First-principles data

PBE run on RuRhAl2 (P2/m), P4/mmm order finished: total energy with respect to the Pm-ordered phase = 3.566 meV atom⁻¹
MACE-MPA-0+D3(BJ) (machine-learned potential) run on K₄PtNiH₄ (potassium platinum nickel hydride) (P4/mmm), uniaxially strained by -2% along [110] (remark: without LO-TO splitting) finished: highest phonon wavenumber at q = 0 (without LO–TO splitting) = 1956 1/cm
HSE06+D3(BJ) run on CuAu-ordered InGaP2 (P-4m2) finished: calculated minimum direct band gap = 1.614 eV; vs observed: InGaP2 (alloy, F-43m): band gap = 1.9 eV (295 K)
PET-OMat-S (machine-learned potential) run on ordered Mg₀.₅Cd₀.₅S₀.₂₅Se₀.₂₅Te₀.₅ (Pmm2), +1% isotropic strain within the (001) plane finished: volume = 30.8 Å^3/atom
r2SCAN run on SiGe7 (Pmm2) finished: volume = 22.4 Å^3/atom
PBEsol run on CdMnSeTe (Cm), -1.5% biaxial (001) strain at constant perpendicular cell length finished: maximum local spin moment = 4.289 μ_B, total energy per atom referenced to zero strain = 4.560 meV atom⁻¹, avg. in-plane stress (+ = tension) = -1.678 GPa
PBE+D3(BJ) run on In₂Ga₄AlP₇ (indium gallium aluminum phosphide) (Imm2) (remark: doubtful: it includes the strain energy of another functional's geometry) finished: E_form = -0.35 eV per atom
PBE run on Ta4RuS8 (P-3m1) finished: electronic DOS in a window of about ±0.4 eV centered on the Fermi energy = 0.495 states/eV per atom
optB88-vdW run on MnZnO₂ (manganese zinc oxide) (Pmc2₁), -2% isotropic strain within the (001) plane finished: volume = 12.6 Å^3/atom
PBEsol run on SiWO5 (Pm), +1% biaxial strain in the (001) plane finished: maximum first-shell bond length around oxygen = 1.880 Å, ε_⊥ (normal to the (001) plane) = -0.347 %
PBEsol run on vacancy-ordered double perovskite rubidium hexachlorotellurate (Fm3̄m) finished: volume = 29.2 Å^3/atom; vs observed: volume = 29.66 Å³/atom (diffraction)
HSE06+D3(BJ) run on Au₂As (gold arsenide) (Fd3̄m) finished: calculated band-gap energy = 0.00 eV
LDA run on CSi₃ (R3̄m) finished: calculated band-gap energy = 0.00 eV
PBE run on PtNi₄Zn₅ intermetallic (C2/m), uniaxially strained by -1.5% along [100] (remark: doubtful: it includes the strain energy of another functional's geometry) finished: total energy per atom referenced to zero strain = 3.040 meV atom⁻¹
optB86b-vdW run on NbAl (Cmme), on the lattice of WAl finished: electronic DOS in a window of about ±0.2 eV centered on the Fermi energy = 0.412 states/eV per atom, average band velocity magnitude at E_F = 5.705 10⁵ m/s
PBEsol run on HfZr2TiSi4 (Pmm2) finished: a-axis length = 3.775 Å, b = 7.544 Å, unit-cell edge length c = 4.711 Å, density = 6.451 g/cm^3, average nearest-neighbour interatomic distance = 2.662 Å